Simulation summary

Within hybrid DFT (HSE06), orthorhombic Ag₃S₄Sb [Pmn2₁, No. 31] is found to have a computed band gap of 1.33 eV. Within DFT (r2SCAN), the (312̄) facet of monoclinic strontium indium ruthenium oxide Sr₂InRuO₆ [C2/m, No. 12] is found to have a surface energy of 1.50 J/m². monoclinic lithium iron oxide Li₅Fe₇O₁₂ [C2, No. 5] was studied in r2SCAN+U, where its volume equals 9.1 Å³ per atom. Within DFT (r2SCAN), the (011) surface of LaNiGa [P21/c] (no spin) is found to have a work function of 2.64 eV. Within DFT (r2SCAN), monoclinic palladium boride Pd₆B [C2/c, No. 15] is found to have a density of 10.99 g/cm³, an energy above competing phases of -5 meV/atom, a cohesive energy of 4.60 eV/atom and a states at Fermi level of 0.55 per eV per atom. Pb2Te3O8 [Cmcm] was studied in DFT (r2SCAN), where its formation energy equals -1.20 eV per atom. Within r2SCAN+rVV10, hexagonal ordered Cs₀.₇₅K₀.₂₅ [P6₃/mmc, No. 194] is found to have a shear modulus of 1 GPa and a Young's modulus of 2 GPa. AlSb2Te2Br4 [P-1] was studied in r2SCAN+rVV10, where its formation energy equals -0.71 eV per atom. Ca2PI [R-3m] was studied in HSE06 with spin-orbit coupling where it matters, averaged at 300 K, over all directions, where its mean hole mass in HSE06 equals 1.77 mₑ. Within DFT (r2SCAN), the (118) facet of tetragonal scandium palladium silicide ScPd₇Si₂ [I4/mmm, No. 139] is found to have a surface energy of 1.63 J/m². tetragonal ordered ZnSe₀.₇₅S₀.₂₅ [I4̄2m, No. 121] was studied in hybrid DFT (HSE06), where its computed least direct gap equals 2.53 eV, its computed band gap with spin-orbit coupling equals 2.42 eV, its density equals 4.93 g/cm³ and its energy above competing phases equals 6 meV/atom. Within hybrid DFT (HSE06), fergusonite YNbO4 [C2/c] is found to have a computed band gap of 5.24 eV. Experiment gives it a band gap of 4.55 eV (monoclinic fergusonite, powder, UV-vis diffuse reflectance). tetragonal AgCuHgSnTe₄ [I4̄, No. 82] was studied in r2SCANh, where its volume equals 31.9 Å³ per atom. trigonal potassium lanthanum selenide KLa₂Se₃ [P3̄m1, No. 164] was studied in r2SCAN+rVV10, where its volume equals 30.4 Å³ per atom. orthorhombic Ba-Zn-Al compound Ba₄Zn₃Al [Pmm2, No. 25] was studied in DFT (r2SCAN), where its formation energy equals -0.20 eV per atom. Within r2SCAN+U+rVV10, monoclinic manganese titanium selenide MnTiSe₄ [P2/m, No. 10] is found to have a shear modulus of 17 GPa and a Young's modulus of 44 GPa. The (112̄1) facet of hexagonal Sr-Au-In compound Sr₂Au₃In₆ [P6̄2m, No. 189] was studied in BEEF-vdW, on RPBE's structures, where its adsorption energy of H by BEEF-vdW equals 0.30 eV, its adsorption energy of O by BEEF-vdW equals -0.79 eV and its adsorption energy of H less that of O by BEEF-vdW equals 1.09 eV. Within DFT (r2SCAN), YPaRe4 [P-3m1] is found to have an elongation of the equilibrium shape of 1, a flatness of the equilibrium shape of 1.014, a share of the equilibrium shape on its main form of face of 19 %, a mean surface energy of the equilibrium shape of 2.39 J/m², a formation energy of a 5 nm particle of 0.144 eV per atom and a sphericity of the equilibrium shape of 0.97. The (401̄) facet of monoclinic cobalt palladium niobium telluride Co₂PdNb₄Te₁₂ [C2/m, No. 12] (spin-unpolarized) was studied in r2SCAN+rVV10, where its work function equals 4.83 eV. tetragonal Y-Hf-Sn compound YHfSn [I4/mmm, No. 139] was studied in DFT-PBEsol, where its mean surface energy of the equilibrium shape equals 1.17 J/m², its share of the equilibrium shape on its main form of face equals 44 %, its flatness of the equilibrium shape equals 1.58, its elongation of the equilibrium shape equals 1, its sphericity of the equilibrium shape equals 0.88 and its formation energy of a 5 nm particle equals -0.321 eV per atom. MgCd7O8 [P3m1] was studied in DFT (r2SCAN), where its bulk modulus equals 106 GPa. KRh2Sn [P63/mmc] was studied in DFT (r2SCAN), where its formation energy equals -0.05 eV per atom. Within hybrid DFT (HSE06), tetragonal Cd₂GaN₄P [I4̄, No. 82] is found to have a least vertical distance from the electrons' band to the next, near its edge, in HSE06, up to 5 eV of 1.84 eV. Within DFT (r2SCAN), the (101̄1) facet of rhombohedral Lu-Mg-Ni compound Lu₂MgNi₉ [R3m, No. 160] is found to have a surface energy of 2.06 J/m².